Computed values

With PBEsol, we obtain for orthorhombic Co6Li2CdSi3 in Cmmm (remark: doubtful: the average over energy may be far from the value at the Fermi level itself, and can even change the other way) an average DOS within approximately ±0.4 eV of the Fermi level of 0.695 states/eV per atom.
Calculations on L10 NiFe in P4/mmm with CHGNet 0.3.0 (machine-learned potential) yield a V/N of 11 A^3/atom. Measurements on it find a volume of 11.49 Å³/atom (diffraction).
Calculations on rhombohedral CsHgN3O6 in R3 with SCAN0 yield a calculated bandgap of 3.6 eV.
With r2SCAN, we obtain for Sn3SiO8 in I-42m a V/N of 11 A^3/atom.
Calculations on triclinic Ta3WAs4 in P-1 with PBEsol yield an average DOS within approximately ±0.4 eV of the Fermi level of 0.417 states/eV per atom and an energy relative to the ordered Cc structure of 1.401 meV atom⁻¹.
Calculations on FeAu2Ga in Fm-3m with PET-OMat-S (machine-learned potential) (remark: not the ground state) yield a stiffness matrix element C44 of 35.30 GPa, a VRH Poisson's ratio of 0.440, a longitudinal acoustic velocity (polycrystalline average) of 3.188 km/s, an aggregate shear-wave velocity V_S of 1.047 km/s and a θ_D from elastic constants of 140.4 K.
Calculations on Fe3InSn2 in P6/mmm with WC (remark: not the ground state; doubtful) yield a magnetocrystalline anisotropy energy (positive for an easy axis) of 0.081 meV atom⁻¹ and a MAE density (easy axis if positive) of 0.754 MJ/m³.
Calculations on Rh4Zn3Bi in I4/mmm with PBEsol (remark: without LO-TO splitting) yield a maximum zone-center phonon frequency (no LO-TO splitting) of 218 1/cm.
Calculations on BaCa3Pt6Cu2 in R3m with PBEsol yield an E_form of -0.7 eV per atom.
With HSE06, we obtain for orthorhombic BaHg2 in Imma a K_0 of 22 GPa.
With PBEsol, we obtain for orthorhombic YZrNO2 in I212121 (at a pressure of 4 GPa) a V/N of 13 A^3/atom.
Calculations on trigonal PbHg3SSe3 in P3m1 ((0001) in-plane biaxial strain of -4.5%, no out-of-plane cell relaxation) with PBE0 (remark: doubtful) yield a calculated bandgap of 1.4 eV.